PBEsol predicts that BiINaP [R3m] has a calculated bandgap of 1.05 eV.
GW (G0W0@PBE) gives cubic BaZrO3 [Pm-3m] a calculated minimum direct band gap of 4.897 eV. In experiments on it, the smallest direct gap is 4.86 eV (cubic perovskite, UV-visible transmittance).
LDA predicts that ZrTiCo2As2 [P-4m2] (remark: without LO-TO splitting) has a highest optical phonon frequency at Γ of 305 cm-1.
r2SCAN gives a two-dimensional crystal of Ga2SSeTe a density of states N(E) averaged over approximately EF ± 0.2 eV of 0.229 states/eV per atom.
PBE predicts that CCl12Ga7 [R-3] (pressurized to 2 GPa) has a cell volume per atom of 20.9 Å3/atom.
PBE+D3(BJ) gives NbPScTe2 [R3m] a cell volume per atom of 22.3 Å3/atom.
PBEsol predicts that Fe2OSe [Cmmm] has a density of states N(E) averaged over approximately EF ± 0.4 eV of 1.049 states/eV per atom and a largest single-site spin moment (m_max) of 2.528 μ_B.
HSE06 predicts that KLaO6Ti2 [Pmm2] (keeping the KLaHf2O6 lattice) has a calculated bandgap of 3.71 eV.
PBE predicts that NiPd3PtSi5 [P4mm] (keeping the Co3PtNiSi5 lattice) has a calculated bandgap of 0.00 eV.
r2SCAN gives ordered Ga0.5Al0.5As [P3m1] a ρ_calc of 4.483 g/cm³, a ⟨dNN⟩ of 2.454 Å, an a-axis length of 4.000 Å, a unit-cell parameter c of 6.589 Å and a mean distance d_avg of the 4 nearest atoms from the As site of 2.457 Å.
RPBE gives ClI2PbTl [P4/mmm] (pressurized to 3 GPa) a calculated minimum direct band gap of 1.196 eV.
PBEsol gives ordered Sn0.5Ge0.5O2 [I41md] (under biaxial strain of +3% in the (001) plane, other dimensions fixed) a hole eff. mass (directional harmonic avg.) of 1.461 m0, a strain-induced change in total energy of 20.26 meV per atom and a mean biaxial stress (tension positive) of 9.556 GPa.
PBEsol0 predicts that BiLi2Na [Fm-3m] has a calculated minimum direct band gap of 2.052 eV.
r2SCAN predicts that Al2CdPd [Fm-3m] has a cell volume per atom of 16.2 Å3/atom.
WC predicts that ordered Sn0.5Si1.5GeC [P3m1] has a density of states N(E) averaged over approximately EF ± 0.2 eV of 0.091 states/eV per atom.
r2SCAN gives ordered Hf0.6Zr0.4O2 [I4/mmm] an a-axis length of 3.575 Å, a unit-cell parameter c of 25.29 Å, a ρ_calc of 9.019 g/cm³ and a ⟨dNN⟩ of 2.186 Å.
WC predicts that ordered Ga0.75Al0.25P [P3m1] (uniaxially strained by -1% along [0001]) has an electron band mass of 0.17 m0.
PBE+D3(BJ) predicts that Sb3ScSeTe5 [Cm] has an electron band mass of 0.24 m0.
PW91 predicts that fluorite-type F2Pb (remark: without LO-TO splitting) has a highest optical phonon frequency at Γ of 239 cm-1. In the lab, F2Pb (Fm-3m) shows a highest zone-centre phonon of 257 cm⁻¹ (300 K, Raman scattering).
PBEsol predicts that COW2 [P-6m2] (keeping the Nb2CO lattice) has a density of states N(E) averaged over approximately EF ± 0.2 eV of 0.442 states/eV per atom and a mean carrier speed at the Fermi energy of 5.523 10⁵ m/s.
PBE predicts that CaMg3 [I4/mmm] (keeping the CaAg3 lattice) has a density of states N(E) averaged over approximately EF ± 0.2 eV of 0.623 states/eV per atom and a mean carrier speed at the Fermi energy of 5.653 10⁵ m/s.
PBEsol gives GaP [R-3m] (at 8 GPa) a cell volume per atom of 19.0 Å3/atom. In experiments on GaP (F-43m) at ambient pressure, the volume is 20.24 Å³/atom (diffraction).
PBEsol predicts that WMoO6 [P21] (+2% uniaxial strain along [100]) has a cell volume per atom of 13.8 Å3/atom.
CHGNet 0.3.0 (machine-learned potential) predicts that VZr [Pm-3m] (remark: not the ground state) has a vL (polycrystal) of 5.207 km/s, a S-wave velocity of the polycrystalline material of 1.963 km/s and a Debye temperature ΘD from the average sound velocity of 251.1 K.